PdMnFe2 (space group Fm-3m), under 10 GPa pressure by LDA → density of states within about 0.2 eV of the Fermi level 2.244 states/eV per atom, mean Fermi velocity 1.719 10⁵ m/s, spin polarisation near the Fermi level -12.63 %, largest spin moment on one atom 1.965 μB
Zn4IrMn (space group C2/m), under uniaxial strain of +0.5% in the [100] direction by r2SCAN → longest distance from Mn to its first shell of neighbours 2.786 Å, mean transverse strain -0.138 %
MgUBa2S6 (space group Fm-3m) by SevenNet-l3i5 (machine-learned potential) → shear modulus (Hill average) 23.25 GPa, Young's modulus (Hill average) 61.97 GPa, elastic constant C11 111.5 GPa, elastic constant C12 36.98 GPa, elastic constant C44 16.79 GPa, Poisson's ratio (Hill average) 0.333
OsRbBr6 (space group R-3m), under 1 GPa pressure by PBEsol → largest spin moment on one atom 1.765 μB
SnPtRhSc (space group I-4m2) by vdW-DF-cx → density of states within about 0.2 eV of the Fermi level 0.443 states/eV per atom, mean Fermi velocity 2.816 10⁵ m/s
Cd3MgSeTe3 (space group P3m1) by PET-OMat-S (machine-learned potential) → formation energy -0.60 eV per atom
TaC (space group P-62m) by SCAN → formation energy -0.14 eV per atom; vs lab value: TaC (Fm-3m): formation enthalpy = -146.5 kJ/mol (298 K)
SnInMgSb (space group P4mm), under uniaxial strain of +0.75% in the [001] direction by PBEsol → energy relative to the unstrained cell 0.058 meV/atom, uniaxial stress, positive in tension 0.224 GPa
C8H4Cr2O8P2 (space group Cmce) by LDA+U (remark: doubtful) → hole mass (harmonic mean over directions) 4.787 m_e
MnW5 (space group Cmmm), spins alternating (010) planes by PBEsol → magnetic moment 0.00 μB per atom
Sn3Au6In2Sr4Ge5 (space group Fmm2) by PBEsol → calculated band gap 0.00 eV
Al2Fe2Si (space group P-3m1) by PBEsol → formation energy -0.38 eV per atom
Mn3B4 (space group Immm), -2.4% biaxial strain in the (100) plane, other dimensions held by r2SCAN → magnetic moment 0.89 μB per atom
ReHfSe4 (space group Cmmm) by rMS-RPBEl → magnetic moment 0.21 μB per atom
InZn2PN4 (space group I-4) by PBEsol → density 6.008 g/cm³, mean distance to the nearest neighbour 1.817 Å, lattice constant a 4.540 Å, lattice constant c 8.918 Å, mean distance from the In site to its 4 nearest neighbours 2.119 Å
Sn3AuPd5 (space group P63/mcm), under 7.5 GPa pressure by r2SCAN+SOC → density of states within about 0.4 eV of the Fermi level 0.297 states/eV per atom
Nb2Zr3Se10 (space group C2/m) by rev-vdW-DF2 → formation energy -1.14 eV per atom
C3Te8 (space group P-1) by HSE06+D3 → calculated band gap 1.12 eV
BiPbAsS5 (space group P-1) by HSE06 → elastic Debye temperature 185.3 K
SnMnTl4F12 (space group R-3m), +1% (0001) biaxial strain by PBEsol → hole mass (harmonic mean over directions) 2.494 m_e, largest spin moment on one atom 2.680 μB, energy relative to the unstrained cell 0.002 meV/atom, mean in-plane stress, positive in tension 0.260 GPa
La3BaTe4 (space group Cmmm) by PET-MAD-S 1.6 (machine-learned potential) → bulk modulus 48 GPa
epsilon-InSe, under uniaxial strain of +3.6% in the [11-20] direction by evGW0@r2SCAN → calculated band gap 1.14 eV; vs lab value: unstrained InSe (P-6m2): band gap = 1.31 eV (4 K, near-band-edge photoluminescence peak)
Sn2Sb3O10 (space group C2/m) by TASK → density of states within about 0.4 eV of the Fermi level 0.181 states/eV per atom
Be7HgS6Se2 (space group P3m1) by PET-OMat-S (machine-learned potential) → bulk modulus 79 GPa
In5AlP5Sb (space group P3m1) by PET-OMat-S (machine-learned potential) → lowest optical phonon at the zone centre (negative if imaginary) 27.61 cm⁻¹
Sc4H11F (space group Cm) by PBEsol → density of states within about 0.4 eV of the Fermi level 0.050 states/eV per atom, shear modulus (Hill average) 59.37 GPa, Young's modulus (Hill average) 149.5 GPa, Poisson's ratio (Hill average) 0.259, longitudinal speed of sound in a polycrystal 7.939 km/s, transverse speed of sound in a polycrystal 4.527 km/s
inverse Heusler CoMn2Ge (space group F-43m), -1.5% (001) biaxial strain by PBEsol+DMFT → largest lasting moment of a d shell in the paramagnet 2.736 μB, largest instantaneous moment of a d shell 3.071 μB
InFe3 (space group Fm-3m) by PBEsol+SOC → density of states within about 0.2 eV of the Fermi level 1.069 states/eV per atom, largest spin moment on one atom 2.458 μB, largest orbital moment on one atom, in size 0.092 μB
Au2SnBi (space group Cm) by PBEsol → formation energy -0.14 eV per atom
Eu2H3I (space group P-3m1) by M06-SX → magnetic moment 2.33 μB per atom
PbTi5Si2 (space group I4/mcm) by PBEsol → calculated band gap 0.00 eV
Ni7Co2Mn3 (space group Pmmm), under 8 GPa pressure by PBEsol → longest distance from Mn to its first shell of neighbours 2.461 Å, change in volume -3.599 %